| compound | space group | case | experimental value | method | result |
|---|---|---|---|---|---|
| cubic Sc2OsPb | Fm-3m | - | - | DFT-r2SCAN | formation energy -0.29 eV per atom |
| tetragonal KLiS | P4/nmm | - | - | DFT-r2SCAN | density 2.01 g/cm³; energy above competing phases -41 meV/atom; cohesive energy 3.22 eV/atom |
| orthorhombic YTl2 | Cmmm | - | - | DFT-r2SCAN | magnetic moment 0.00 μB per atom |
| (111) orthorhombic NbWB2 surface | Amm2 | - | - | DFT-r2SCAN | surface energy 2.79 J/m² |
| orthorhombic Li3BiSiO5 | Pna21 | - | - | DFT-r2SCAN | bulk modulus 61 GPa |
| hexagonal TmMnGe | P-62m | - | - | DFT-r2SCAN | bulk modulus 86 GPa |
| orthorhombic V3Sn | Cmcm | - | - | DFT-r2SCAN | largest atomic moment 0.95 μB; magnetisation 0.00 T; size of the spin polarisation at Fermi level 0.00 %; lead of parallel spins over the best other order -16 meV per magnetic atom |
| (331) cubic Cu2HfSn surface | Fm-3m | - | - | DFT-r2SCAN | work function 4.67 eV |
| (001) monoclinic ordered NiGe0.75Si0.25 surface | P21/m | spin-paired calculation | - | DFT-r2SCAN | surface energy 1.53 J/m² |
| (12-32) rhombohedral KLi6TaO6 surface | R-3m | - | - | r²SCAN+rVV10 | surface energy 1.02 J/m² |
| monoclinic La2Fe2P2N | C2/m | - | - | DFT-r2SCAN | formation energy -1.11 eV per atom |
| rhombohedral MgHfO3 | R3c | - | - | DFT-HSE06 | theoretical least direct gap 6.94 eV |
| chalcopyrite MgSnAs2 | I-42d | - | - | HSEsol | volume 27.0 Å³ per atom |
| monoclinic CsAlTe3 | P21/c | neutral missing Al atom (VAl) | - | DFT-r2SCAN | change of the net moment by a vacancy 1 μB |
| wolframite-type MgWO4 | - | - | band gap 4.06 eV (wolframite, monoclinic) | DFT-HSE06 | theoretical band gap 4.88 eV |
| Mn5Ga6 | C2/m | - | - | DFT-r2SCAN | shear modulus 48 GPa; Young's modulus 121 GPa |